Calculated properties

Crystal  Symmetry  Case  lab value  Functional  Remark  Result
CdBiS2Cl(110) slab  C2/m, monoclinic  t_film = 11.3 Å  -  HSE06  -  valence band maximum below the vacuum level 6.63 eV
CaF2-type nickel disilicide  -  Na_Ni center, 1 in every 8 substituted  -  MACE-MPA-0 (machine-learned potential)  -  substitution energy 4.28 eV
strontium yttrium oxide  Cmcm, orthorhombic  Na_Sr center, dopant: Na, 16.7%  -  r2SCAN+D3(BJ)  -  net spin magnetization integrated over the cell 1 Bohr magnetons; largest local magnetic moment (spin contribution) 0.107 Bohr magnetons
YSc6InN8  P4/mmm  neutral Sc vacancy (site 3 of 3), 32-atom cell, from the pure elements  -  PBEsol  doubtful  formation energy E_f 9.47 eV
double perovskite strontium aluminum tantalate  -  Sb_Al center, 1 in every 4 substituted  -  HSE06  -  calculated max. energy gap near EF 2.783 eV; calculated energy of the lowest unoccupied state relative to the highest occupied state 2.783 eV
Pt5Ni2Si  Pbam  neutral Si-on-Ni antisite, 32-atom cell  -  r2SCAN+rVV10  -  average DOS within approximately ±0.4 eV of the Fermi level 0.669 states/eV per atom; degree of spin polarisation around EF -45.01 %; net spin magnetization integrated over the cell 8.734 Bohr magnetons; largest local magnetic moment (spin contribution) 1.044 Bohr magnetons
ScPt2In  -  (110) film, t ≈ 7 Å, outermost In atoms replaced with Cd  -  optB86b-vdW  -  average DOS within approximately ±0.2 eV of the Fermi level 0.367 states/eV per atom
CuIrS2  P21/m, monoclinic  Pt_Ir center, 1 in every 8 substituted  -  PBEsol  -  substitution energy 0.54 eV
strontium selenite  Pnma, orthorhombic  -  -  PBEsol  -  calculated direct band gap 3.893 eV
Sr2IrZn(11-20) slab  R3m, rhombohedral  t_film = 15.1 Å  -  PBEsol  -  work function 2.97 eV
Pb5CdS6  P-3m1, trigonal  Cu_Cd center, 1 in every 4 substituted  -  HSE06  -  calculated max. energy gap near EF 0.794 eV; calculated energy of the lowest unoccupied state relative to the highest occupied state 0.000 eV
PdNiSb  F-43m, cubic  -  -  r2SCAN  -  average volume per atom 17.1 Å³/atom
LaZn3N3  P63/mmc  neutral La vacancy, 42-atom cell  -  DD-RSH-CAM  -  calculated max. energy gap near EF 1.416 eV; calculated energy of the lowest unoccupied state relative to the highest occupied state 0.000 eV; net spin magnetization integrated over the cell 1 Bohr magnetons; largest local magnetic moment (spin contribution) 0.257 Bohr magnetons
SrRhZn(100) slab  P4/nmm, tetragonal  t_film = 4.5 Å  -  r2SCAN  -  γ_surf 0.90 J m-2
ZrPd6In  P4/mmm, tetragonal  Nb_Zr center, 1 in every 4 substituted  -  r2SCAN  -  lattice parameter a 4.000 Å; unit cell dimension c 7.974 Å; average bond length at the dopant site (12 nearest neighbors) 2.779 Å; per-atom volume change ΔV/V0 -0.693 %
TiRh4Zn2Al  P4/mmm, tetragonal  vanadium atom occupying a Ti lattice site, 1 in every 4 substituted  -  r2SCAN+SOC  -  average DOS within approximately ±0.4 eV of the Fermi level 0.242 states/eV per atom
K2NiF4-type dicalcium silicate(001) slab  I4/mmm, tetragonal  t_film = 11.6 Å  -  HSE06  -  calculated direct band gap 4.531 eV
L12 trinickel silicide  -  -  -  HISS  -  average DOS within approximately ±0.4 eV of the Fermi level 0.403 states/eV per atom
TiCu2  Cmcm  -  -  PET-OMAD-S (machine-learned potential)  -  average volume per atom 12.8 Å³/atom
TiNbAlN(11-20) slab  P-6m2, hexagonal  t_film = 7.5 Å  -  PBEsol  -  work function 3.47 eV
DyRuAsO  P4/nmm, tetragonal  -  volume 16.20 Å³/atom (295 K, diffraction)  r2SCAN  -  average volume per atom 16.5 Å³/atom
Y3InO  Pm-3m, cubic  -  -  SCAN  -  average DOS within approximately ±0.4 eV of the Fermi level 0.627 states/eV per atom
WAlO4(110) slab  C2/m, monoclinic  t_film = 9.7 Å  -  PBEsol  -  γ_surf 1.55 J m-2
cuprite (cuprous oxide)  -  -  band gap 2.17 eV (cuprite)  M05  -  calculated max. energy gap near EF 2.920 eV; calculated energy of the lowest unoccupied state relative to the highest occupied state 2.920 eV